Calculated properties

* AlPb2TaO6 in Pmm2: SevenNet-l3i5 (machine-learned potential) cell volume per atom 12.6 Å³ per atom
* TiSiC2 in P3m1: PBEsol D_calc 3.584 g cm⁻³, average distance from each atom to its closest neighbor 1.929 Å, a 3.187 Å, unit-cell parameter c 15.80 Å, average distance from the Ti site to its 4 nearest neighbors 2.001 Å
* ReMoO6 in P21/m, +4.5% shear deformation between [001] and [010]: PBE average distance from each atom to its closest neighbor 1.843 Å, d_min(Re–first shell) 1.802 Å, maximum distance from Re to its first-shell neighbors 2.024 Å
* Ga2Te5 in I4/m: HSE06 computed band-gap energy 1.35 eV [experimental value: Ga2Te5 (I4/m): smallest direct gap = 1.36 eV (film, optical absorption corrected for scattering)]